First-principles data

[r2SCAN+D3(BJ)] Ga (No. 63), (0 1 0) surface plane, film 8.0 angstroms in thickness: WF = 4.50 eV [expt.: Ga (Cmce): work function 4.2 eV]
[r2SCAN+rVV10] Ir-Co-Al compound IrCo2Al4 (No. 166), (0001) surface plane, film 12.9 angstroms in thickness: WF = 4.63 eV
[r2SCAN+D3(BJ)-ATM] Ba-Pd-Sn compound BaPd2Sn2 (No. 129), (1 0 0) surface plane, film 9.5 angstroms in thickness: WF = 3.71 eV
[MS0] Ca2PtAu (P21/m), (010) surface, 8.8 Å film: WF = 3.04 eV
[vdW-DF3-opt2] Ti-Nb-Mo compound TiNb5Mo6 (No. 71), (0 0 1) surface plane, film 6.8 angstroms in thickness: WF = 4.86 eV
[HISS] Rh-Co compound Rh4Co5 (No. 139), (1 1 0) surface plane, film 10.8 angstroms in thickness (remark: doubtful): WF = 4.36 eV
[DFT-r2SCAN] Ta-Co-Al compound TaCo6Al5 (No. 65), (0 1 0) surface plane, film 6.1 angstroms in thickness (remark: doubtful): WF = 4.87 eV
[DFT-r2SCAN] Ru-Co-Al compound RuCo2Al (No. 225), (1 1 0) surface plane, film 8.2 angstroms in thickness (remark: doubtful): WF = 4.82 eV
[DFT-r2SCAN] LaCo2 (P6/mmm), (11-20) surface, 7.8 Å film (remark: doubtful): WF = 3.04 eV
[r2SCAN+D3(BJ)-ATM] Ag-Cu-Au-Sn compound AgCu3Au4Sn4 (No. 12), (0 1 0) surface plane, film 13.1 angstroms in thickness (remark: doubtful: the k-mesh, or the interpolation on it, may be too coarse): WF = 4.65 eV
[OFR2] Au-Ag compound AuAg4, (10-11) film, approx. thickness: 10 Å, orientation: {733} (parent cubic basis), substitution: In for outermost Ag: WF = 4.27 eV
[DFT-HSE06] plutonium silicide (PuSi) (No. 62), (0 0 1) surface plane, film 11.2 angstroms in thickness: WF = 3.57 eV
[DFT-r2SCAN] Ti-Ru compound Ti5Ru3 (No. 123), (1 1 0) surface plane, film 4.3 angstroms in thickness: WF = 4.24 eV
[TASK] MnAu2Ag (I-4m2), (100) surface, 6.0 Å film: WF = 4.08 eV
[DFT (LDA)] NaSr3Sb2H (No. 71), (1 0 0) surface plane, film 11.8 angstroms in thickness: WF = 2.54 eV
[HSEsol] strontium magnesium germanide (SrMgGe3) (No. 63), (0 0 1) surface plane, film 6.1 angstroms in thickness (remark: doubtful): WF = 4.04 eV
[r2SCAN+D3(BJ)-ATM] magnesium scandium germanide (MgSc2Ge2) (No. 127), (1 0 0) surface plane, film 13.9 angstroms in thickness: WF = 3.29 eV
[DFT-HSE06] Ta-Sn compound TaSn2 (No. 181), (0001) surface plane, film 14.8 angstroms in thickness: WF = 4.33 eV
[MS0] Ir4Zn5, (110) film, about 11 Å thick ({100} on the underlying cubic axes), with Cd for the outermost Zn: WF = 4.90 eV
[DFT-PBEsol] NbZnGa (P4/nmm), (100) surface, 3.7 Å film: WF = 4.27 eV
[DFT-PBEsol] yttrium iron germanide (YFeGe2) (No. 166), (11-20) surface plane, film 6.0 angstroms in thickness (remark: not the ground state): WF = 4.13 eV
[SG4] Ti-In compound Ti8In (No. 139), (0 0 1) surface plane, film 3.9 angstroms in thickness: WF = 3.67 eV
[DFT-r2SCAN] magnesium copper phosphide (MgCuP) (No. 189), (10-10) surface plane, film 16.3 angstroms in thickness (remark: doubtful): WF = 2.94 eV
[DFT-HSE06] Ca-Pd-Au compound Ca6PdAu5 (No. 65), (0 1 0) surface plane, film 7.5 angstroms in thickness: WF = 2.88 eV
[BLYP] WSi2C3 (Imm2), (010) surface, 9.6 Å film: WF = 4.97 eV
[DFT-PBEsol] Sr-Sc-Hf-Pt compound SrScHfPt2, (100) film, slab thickness of about 9 Å: WF = 3.48 eV
[DFT-HSE06] Hf-Sn compound Hf8Sn (No. 139), (1 0 0) surface plane, film 9.5 angstroms in thickness: WF = 3.54 eV
[DFT-PBEsol] Y4AsTe3 (No. 139), (1 0 0) surface plane, film 15.0 angstroms in thickness: WF = 3.10 eV
[DFT-PBEsol] Ag-Sn compound AgSn (No. 87), (1 0 0) surface plane, film 10.6 angstroms in thickness: WF = 4.34 eV
[HSE12s] Pd-Au-Ag compound Pd6Au5Ag (No. 10), (0 0 1) surface plane, film 20.6 angstroms in thickness: WF = 5.32 eV
[HSE12s] Ti3MoC3N (No. 160), (11-20) surface plane, film 7.6 angstroms in thickness: WF = 3.76 eV
[DFT-HSE06] barium gold arsenide (BaAu4As2), (100) film, ~12 Å thick, indexed on the ordered crystal's axes, outermost Au replaced by Cu: WF = 4.60 eV